Calculated properties

monoclinic AlNbO₄(100) (No. 12), 17.5 Å film by PBE → IP 7.60 eV
CdHg₄ZnSe₆(010) (No. 8), 12.8 Å film by PBEsol → IP 5.42 eV
CuSi2N3 (Cmc21), (110) surface, 4.7 Å film by PBEsol → IP 5.67 eV
CsBiF₆, (11-20)-oriented slab, about 8 Å thick by WC → IP 9.30 eV
Si₃GeSn₂(100) (No. 44), 8.2 Å film, hydrogen-capped by PBE → IP 4.41 eV
cotunnite-type CaF₂(010), 7.3 Å film by PBE → IP 7.99 eV; vs experiment: CaF2 (Fm-3m): ionisation energy 11.96 eV (printed as work function, counted from valence band top)
In₂Al₂S₅O(100) (No. 5), 4.5 Å film by PBEsol → IP 5.83 eV
HfZr₄O₁₀(101) (No. 87), 8.5 Å film by r2SCAN → IP 6.62 eV
orthorhombic SnSe (No. 62), two-dimensional (2D) nanosheet, 1 layer by HSE06@PBE → IP 4.60 eV; vs experiment: SnSe (orthorhombic (GeS-type, Pnma)): ionisation energy 4.92 eV ((100) face, XPS secondary cut-off)
Sc₅AlN₆(100) (No. 12), 13.4 Å film by LDA → IP 3.76 eV
Al₃P₂As(010) (No. 44), 11.8 Å film by PBE → IP 5.47 eV
GaAs, (110) film, about 8 Å thick, with N for the outermost As by MS2 → IP 5.06 eV
AgHF₂(11-20) (No. 166), 7.4 Å film by PBE → IP 5.97 eV
rutile ZnF₂(110), 6.8 Å film by PBE0@PBE → IP 10.87 eV
In3PAsSb (Imm2), (100) surface, 4.4 Å film by r2SCAN → IP 4.96 eV
SnPtS₄ (No. 12), two-dimensional (2D) nanosheet, 2 layers by r2SCAN → IP 6.35 eV
SnO (No. 31), two-dimensional (2D) nanosheet, 3 layers by r²SCAN+rVV10 → IP 5.29 eV; vs experiment: SnO (P4/nmm): ionisation energy 4.65 eV (film, p-type, measured in air, photoelectron spectroscopy in air)
SnBiSbSe4 (R3m), sheet, 2 layers by rev-vdW-DF2 (remark: doubtful) → IP 5.57 eV
Sb₂Se₂Te (No. 160), two-dimensional (2D) nanosheet, 2 layers by rev-vdW-DF2 (remark: doubtful) → IP 5.68 eV
BaWO₄(110) (No. 141), 8.5 Å film by HSE06@PBE → IP 8.25 eV
1T-HfS₂, two-dimensional (2D) nanosheet, 3 layers by optB88-vdW → IP 6.71 eV
Ge₃Si₂C(010) (No. 8), 7.2 Å film by PBE → IP 4.89 eV
LN-type ZnTiO₃(11-20), 10.3 Å film by PBE → IP 6.84 eV
CdZnTe₂(11-20) (No. 156), 6.6 Å film by PBE0@PBE → IP 6.32 eV
KCaCO₃F, (11-20)-oriented slab, about 8 Å thick, with Se for the outermost O by PBE → IP 4.76 eV
Li₂NbBiO₆(11-20) (No. 148), 10.4 Å film by PBEsol → IP 7.19 eV
Sb₆STe₈ (No. 12), two-dimensional (2D) nanosheet, 2 layers by LDA → IP 4.84 eV
quartz (SiO₂) (No. 154), (0001) facet, 9.1 Å film by LDA → IP 8.65 eV; vs experiment: SiO2 (amorphous): ionisation energy 9.4 eV
orthorhombic GeS, two-dimensional (2D) nanosheet, 2 layers by rev-vdW-DF2 → IP 5.11 eV; vs experiment: GeS (orthorhombic (GeS-type, Pnma)): ionisation energy 5.7 eV (photoemission)
Sb₂SeTe₂ (No. 160), two-dimensional (2D) nanosheet, 2 layers by LDA (remark: doubtful) → IP 5.53 eV
ZnBi₂Te₄ (No. 166), two-dimensional (2D) nanosheet, 2 layers by HSE06 → IP 4.99 eV
Y₂HfGeO₇(010) (No. 8), 9.3 Å film by TPSS → IP 5.74 eV